- antifluorite potassium hexachloroplatinate: PET-OMat-S (machine-learned potential) volume 27.9 Å^3/atom [observed: volume 25.14 Å³/atom (100 K, diffraction)]
- trigonal MnAg2SiO4 in P-3m1, No. 164, Pb incorporated on the Ag sublattice, with 12.5% lead and +3% equibiaxial strain parallel to (0001) in the ordered crystal's frame: DFT (PBEsol) unit-cell edge length a 2.845 angstrom, unit cell dimension c 15.68 angstrom, avg. dopant–NN distance (8 neighbors) 2.857 angstrom, relative variation of the volume per atom -0.979 %